With MACE-MPA-0 (machine-learned potential), we obtain for trigonal Sr$_3$O$_2$S (P$\bar{3}$m1) a volume per atom of 20.7 A^3/atom.
With PET-MAD-S 1.6 (machine-learned potential), we obtain for tetragonal Pb$_2$CuWO$_6$ (I4/m) a volume per atom of 12.8 A^3/atom.
With SevenNet-0 (machine-learned potential), we obtain for trigonal Ni$_2$Al (P$\bar{3}$m1) (+1.5% uniaxial strain along [11-20]) a volume per atom of 11.6 A^3/atom.
Calculations on tetragonal IrCo$_2$Ga$_3$ (P4/mmm) (at 9 GPa) with PET-OMat-S (machine-learned potential) yield a volume per atom of 12.2 A^3/atom.
Calculations on tetragonal ordered Al$_{0.5}$Ga$_{0.5}$P (P$\bar{4}$m2) with DFT-PBEsol yield a volume per atom of 20.3 A^3/atom.
With optB88-vdW, we obtain for Ga4TeSeS2 (P3m1) a volume per atom of 25.3 A^3/atom.
With DFT-r2SCAN, we obtain for trigonal ordered Ta$_{0.375}$Nb$_{0.625}$N (P3m1) (+3% biaxial strain in the (0001) plane) a volume per atom of 11.4 A^3/atom.
With LAK, we obtain for rock-salt YTe (Fm-3m) a volume per atom of 30.5 A^3/atom. Experiment gives it a volume of 28.30 Å³/atom (diffraction).
With optB88-vdW, we obtain for TaPtTe4 (P2/m) a volume per atom of 29.2 A^3/atom.
Calculations on 2H-WSe$_2$ (-2.4% uniaxial strain along [0001]) with GFN1-xTB (tight binding) yield a volume per atom of 18.5 A^3/atom. In experiments on unstrained WSe2 (P63/mmc), the volume is 20.26 Å³/atom (diffraction).
With DFT-r2SCAN, we obtain for rhombohedral ordered CoGe$_{0.25}$Si$_{0.75}$ (R3) a volume per atom of 10.9 A^3/atom.
Calculations on L10-ordered FePt (-1% biaxial strain in the (001) plane) with MEAM (force field) yield a volume per atom of 13.3 A^3/atom. As measured, unstrained FePt (P4/mmm) has a volume of 13.70 Å³/atom (diffraction).
Calculations on Ca2SnGeF8 (P4mm) (at 2 GPa) with rVV10 yield a volume per atom of 13.6 A^3/atom.
Calculations on Hf2Ti3O10 (R-3m) (at 5 GPa) with r2SCAN+rVV10 yield a volume per atom of 9.6 A^3/atom.
Calculations on HfSnO4 (Cmmm) (-0.8% biaxial strain in the (010) plane) with PET-OMat-S (machine-learned potential) yield a volume per atom of 12.5 A^3/atom.
With PET-MAD-S 1.6 (machine-learned potential), we obtain for rhombohedral BiGaN$_2$ (R$\bar{3}$m) a volume per atom of 12.8 A^3/atom.
With DFT-PBEsol, we obtain for Sr4RhSbO8 (C2/m) (+2.25% uniaxial strain along [010]) a volume per atom of 14.3 A^3/atom.
With SevenNet-0+D3(BJ) (machine-learned potential), we obtain for monoclinic Cu$_2$InAlO$_4$ (C2/m) (+0.5% uniaxial strain along [100]) a volume per atom of 12.0 A^3/atom.
Calculations on Si with vdW-DF2 yield a volume per atom of 21.6 A^3/atom. As measured, it has a volume of 20.02 Å³/atom (diffraction).
Calculations on trigonal NbTi$_2$W$_3$N$_6$ (P3m1) with DFT-r2SCAN yield a volume per atom of 10.1 A^3/atom.
With PET-OMat-S (machine-learned potential), we obtain for tetragonal CsYCr$_2$O$_6$ (P4/mmm) a volume per atom of 12.1 A^3/atom.
With DFT-PBEsol, we obtain for trigonal In$_3$As$_2$Sb (P3m1) a volume per atom of 30.3 A^3/atom.
With DFT-r2SCAN, we obtain for trigonal ordered AlAs$_{0.5}$Sb$_{0.5}$ (P3m1) (+2% uniaxial strain along [1-100]) a volume per atom of 26.4 A^3/atom.
With PET-MAD-S 1.6 (machine-learned potential), we obtain for tetragonal HfZr$_2$TiO$_8$ (I$\bar{4}$2m) (+0.5% uniaxial strain along [110]) a volume per atom of 11.0 A^3/atom.
Calculations on rhombohedral Al$_4$C$_3$ (-0.8% biaxial strain in the (0001) plane) with PBE+D3 yield a volume per atom of 11.2 A^3/atom. Measurements on unstrained Al4C3 (R-3m) find a volume of 11.42 Å³/atom (diffraction).
With DFT-PBE, we obtain for trigonal LaLuO$_3$ (P3m1) (+0.75% uniaxial strain along [11-20]) a volume per atom of 14.9 A^3/atom.
Calculations on orthorhombic FeCoB$_2$ (Pmn2$_1$) with DFT-PBE yield a volume per atom of 7.9 A^3/atom.
With MACE-MPA-0 (machine-learned potential), we obtain for hexagonal BaGa$_5$ (P6/mmm) a volume per atom of 23.5 A^3/atom.
With PET-MAD-S 1.6 (machine-learned potential), we obtain for nitratine (NaNO3) (R-3c) (+0.5% uniaxial strain along [11-20]) a volume per atom of 12.2 A^3/atom. Experimentally, unstrained NaNO3 (R-3c) has a volume of 12.48 Å³/atom (293 K, diffraction).
Calculations on IrNi3Si8 (R-3m) (+1.2% biaxial strain in the (0001) plane) with GFN1-xTB (tight binding) yield a volume per atom of 15.5 A^3/atom.
Calculations on LiMgBi (P4/nmm) with optB88-vdW yield a volume per atom of 23.8 A^3/atom.
Calculations on tetragonal FeCo$_3$PtNi$_3$ (P$\bar{4}$m2) with DFT-PBEsol yield a volume per atom of 11.1 A^3/atom.